Computed values

Task: estimate the PBEsol result for a sheet of PbSn3O4 (remark: doubtful).
Answer: unit cell dimension a 5.424 angstrom

Q: What does rev-vdW-DF2 give for WMo3S8 (space group Imm2)?
A: The mass per unit volume is 5.635 g/cm3, the average nearest-neighbour interatomic distance is 2.410 angstrom, the unit cell dimension a is 3.168 angstrom, the length of lattice vector b is 24.68 angstrom, the lattice constant c is 5.488 angstrom and the avg. NN distance at the S site (3 neighbors) is 2.411 angstrom.

Q: What does SevenNet-0 (machine-learned potential) give for TaNbN2 (space group P-62m)?
A: The lowest ω_opt(Γ) (< 0 if imaginary) is 119.3 1/cm.

Q: What does r²SCAN give for Cd2SnSe3 (space group P-3m1)?
A: The heat of formation is -0.58 eV per atom.

Q: What does HSE06 give for β-GeTe?
A: The calculated lowest direct bandgap is 0.485 eV.

Q: What does r²SCAN give for TiSi2C3 (space group P3m1)?
A: The volume is 11.2 Å³ per atom.

Task: estimate the PET-OMAD-S (machine-learned potential) result for HfTiSi2C4 (space group P3m1) (ε_biax = +3% in the (0001) plane).
Answer: strain energy per atom 22.52 meV atom⁻¹ and average in-plane normal stress (+ tensile, − compressive) 9.338 GPa

Task: estimate the r²SCAN result for Hf4BNS2 (space group P-3m1).
Answer: calculated energy band gap 0.00 eV

Q: What does PBE give for SnFe3Ge2 (space group P-6m2) (spin-unpolarized)?
A: The calculated energy band gap is 0.00 eV.

Task: estimate the SevenNet-l3i5 (machine-learned potential) result for Co4N (space group Pm-3m) (uniaxial strain ε = +1.6% along [111]).
Answer: strain energy per atom 1.027 meV atom⁻¹ and stress along the uniaxial loading direction (positive for tension) 1.991 GPa

Task: estimate the PBEsol result for PbSiAs2 (space group R3m).
Answer: volume 26.6 Å³ per atom

Task: estimate the PBEsol result for SnSi9 (space group I-4m2) (uniaxial strain ε = -0.5% along [001]).
Answer: strain energy per atom 0.181 meV atom⁻¹ and stress along the uniaxial loading direction (positive for tension) -0.535 GPa

Task: estimate the PET-OMat-S (machine-learned potential) result for RuAsN (space group Pmn21).
Answer: VRH shear modulus G 135.1 GPa, Hill Young's modulus EH 332.9 GPa, isotropic Poisson ratio (VRH) 0.232, longitudinal sound velocity vl (polycrystalline) 6.853 km s⁻¹, transverse elastic wave velocity in the polycrystal 4.048 km s⁻¹ and θD from the mean sound velocity 571.5 K

Q: What does LDA give for MnFePdNi (space group P4mm) (+1.12% shear strain between [100] and [001])?
A: The calculated energy band gap is 0.00 eV.

Task: estimate the PBE+D3(BJ) result for Mo3ReS5Se3 (space group P3m1) (ε_biax = -0.8% in the (0001) plane).
Answer: unit cell dimension a 3.185 angstrom, lattice constant c 24.51 angstrom, mass per unit volume 6.718 g/cm3, average nearest-neighbour interatomic distance 2.437 angstrom, minimum first-shell distance around Re 2.388 angstrom and longest Re bond length in the first coordination shell 2.391 angstrom

Q: What does r²SCAN give for a sheet of MoSSe (+2% in-plane biaxial strain)?
A: The average nearest-neighbour interatomic distance is 2.467 angstrom, the height difference Δz between the highest and lowest atoms is 3.165 angstrom, the minimum first-shell distance around S is 2.431 angstrom and the longest S bond length in the first coordination shell is 2.431 angstrom.

Q: What does MS2 give for Mg4SSe3 (space group P3m1)?
A: The calculated energy band gap is 3.49 eV.

Task: estimate the r²SCAN result for MnFe2 (space group Fmmm) (ε_biax = -3% in the (001) plane).
Answer: density of states N(E) averaged over approximately EF ± 0.2 eV 0.854 states/eV per atom, avg. Fermi velocity vF 3.508 10⁵ m/s, spin polarization near the Fermi level 49.59 % and max. atomic spin moment ms 2.364 Bohr magnetons

Task: estimate the MACE-MPA-0 (machine-learned potential) result for Mn3GeC (space group Pm-3m).
Answer: heat of formation -0.14 eV per atom

Task: estimate the PBE+rVV10L result for Te (space group C2/m) (remark: doubtful: the k-mesh, or the interpolation on it, may be too coarse).
Answer: density of states N(E) averaged over approximately EF ± 0.2 eV 0.403 states/eV per atom and avg. Fermi velocity vF 8.442 10⁵ m/s

Q: What does r2SCAN+D3(BJ) give for P4S5 (space group P21/m)?
A: The calculated lowest direct bandgap is 2.576 eV.

As measured, In5P3As2 (alloy, F-43m) has a band gap of 0.93 eV (film, 4 K, photoluminescence).
Task: estimate the B3LYP result for In5P3As2 (space group I-4m2).
Answer: calculated energy band gap 0.70 eV

Task: estimate the PBEsol result for In5Al2P2As5 (space group R3m) (uniaxial strain ε = +1% along [0001]) (remark: doubtful: the gap is so narrow that the bands may be crossed or inverted).
Answer: calculated energy band gap 0.12 eV

Experimentally, unstrained CuBiOTe (P4/nmm) has a = 4.04, c = 9.52 Å (powder).
Task: estimate the r²SCAN result for CuBiOTe (space group P4/nmm) (ε_biax = +2% in the (100) plane).
Answer: lattice constant c 9.833 angstrom, mass per unit volume 8.601 g/cm3, average nearest-neighbour interatomic distance 2.499 angstrom, minimum first-shell distance around Te 2.654 angstrom, longest Te bond length in the first coordination shell 2.674 angstrom and (100) out-of-plane strain -1.357 %